Simulation summary

According to HSE06+D3, O (P4₂/mnm) (at 4.5 gigapascals) has a net magnetic moment of 1.0 μB/atom. At the DFT-LDA level, InZn₃ (P6₃/mmc) shows a density of states within about 0.2 eV of the Fermi level of 0.333 states/eV per atom. According to r²SCANh, GaSc₂YN₄ (Cmmm) (-1.6% (001) biaxial strain) has a calculated smallest direct gap of 1.419 eV. As measured, unstrained Pt2Nb (Immm) has a volume of 15.60 Å³/atom (diffraction). At the HSE06 hybrid DFT level, Pt₂Nb (Immm) (uniaxial strain ε = +2% along [010]) shows a volume of 16 Å³/atom. According to DFT (PBEsol), CoCa₃C₄ (C2/m) (+1% (100) biaxial strain) has a density of states within about 0.2 eV of the Fermi level of 0.302 states/eV per atom, an energy relative to the unstrained cell of 0.813 meV/atom and a mean in-plane stress, positive in tension of 0.847 GPa. Measurements on GaLiS2 (Pna21) find a volume of 20.01 Å³/atom (diffraction). At the r²SCAN+rVV10 level, GaLiS₂ (I4̄2d) shows a volume of 20 Å³/atom. According to HSE06 hybrid DFT, Al₂PtNb (P4/mmm) (uniaxial strain ε = +1.5% along [001]) has a volume of 15 Å³/atom. According to DFT (PBEsol), CuTa₂ (P2₁/m) has a density of states within about 0.2 eV of the Fermi level of 0.938 states/eV per atom, a shear modulus (Hill average) of 52.87 GPa, a Young's modulus (Hill average) of 145.3 GPa, a Poisson's ratio (Hill average) of 0.375, a longitudinal speed of sound in a polycrystal of 4.182 km/s and a transverse speed of sound in a polycrystal of 1.873 km/s. At the DFT (PBEsol) level, ZnAg₂Ba (R3̄m) shows an elastic Debye temperature of 187.4 K. At the PBEsol+D4 level, ordered Mg₀.₇₅Hg₀.₂₅S (P4̄3m) (remark: without LO-TO splitting) shows a highest zone-center phonon frequency of 354 cm-1. At the r²SCAN+D3(BJ) level, Bi₃AsS₃Te₃ (Pm) shows a mean distance from the As site to its 6 nearest neighbours of 2.771 Å. At the HSE06 hybrid DFT level, HgCs₂Te (Fm3̄m) shows a calculated smallest direct gap of 2.648 eV. At the DFT (PBEsol) level, Al₄CuPt₂ (P4/mmm) shows a formation energy of -0.8 eV/atom. At the AM05 level, Sc2HgIn (Fm-3m) shows a formation energy of -0.5 eV/atom. As measured, CaF2 (Fm-3m) has a band gap of 12.0 eV. According to DD-RSH-CAM, cotunnite-type CaF₂ has a calculated band gap of 13.7 eV. At the DFT (PBEsol) level, Hf₂AlCuO₆ (R3) (at 8 gigapascals) (remark: without LO-TO splitting) shows a highest zone-center phonon frequency of 738 cm-1. According to HSE06 hybrid DFT, TaScO₄ (I4̄m2) (uniaxial strain ε = -2.25% along [001]) has a calculated band gap of 3.7 eV. At the MACE-MPA-0+D3(BJ) (machine-learned potential) level, Rb4AuI2Cl (P2/m) (remark: without LO-TO splitting) shows a highest zone-center phonon frequency of 108 cm-1. At the mBEEF level, RbMg3ZnPAs2 (Pmm2) shows a calculated band gap of 1.6 eV. According to r2SCAN meta-GGA, Mo₂NbC₂ (R3̄m) has a resistivity times mean free path, ρλ (along c) of 12.06 10⁻¹⁶ Ω m². According to rev-vdW-DF2, SnMgF₆ (C2/m) has a formation energy of -2.8 eV/atom. According to r²SCANh, ordered Hg₀.₂₅Zn₀.₇₅S (R3m) has a calculated band gap of 1.8 eV. According to PET-MAD-S 1.6+D3(BJ) (machine-learned potential), RaBaSe₂ (P4/mmm) (superlattice with a 1 + 1 repeat) has a volume of 38 Å³/atom. According to r2SCAN meta-GGA, CaPbWO6 (P312) (on the lattice of SrPbWO6) has a lowest optical phonon at the zone centre (negative if imaginary) of -29.27 cm⁻¹, a mean electronic relative permittivity of 4.845 and a long-wavelength refractive index (mean over directions) of 2.201. At the r2SCAN meta-GGA level, Mg5S4Te (I-4m2) (+0.75% biaxial strain in the (001) plane) shows an energy relative to the unstrained cell of 0.394 meV/atom and a mean in-plane stress, positive in tension of 0.337 GPa. According to r²SCAN+D3(BJ)-ATM, YLaK₂Te₄ (P2/m) has a volume of 37 Å³/atom. According to r²SCAN+D4, NaH₂N (Pmmn) has a calculated smallest direct gap of 2.727 eV. At the PET-OMat-S (machine-learned potential) level, AgAl7 (Fm-3m) (remark: without LO-TO splitting) shows a highest zone-center phonon frequency of 308 cm-1. According to DFT (PBEsol), Fe₄Ra₂AsP₃ (Amm2) has a formation energy of -0.8 eV/atom. According to r²SCAN+rVV10, PdAu2Zn (P4mm) has a volume of 16 Å³/atom. At the WC level, Ga₂CO (I4̄2d) shows a calculated smallest direct gap of 1.703 eV. At the SCAN0 level, ScInS2 (R-3m) (-1.5% biaxial strain in the (0001) plane, other dimensions held) shows a calculated smallest direct gap of 3.179 eV.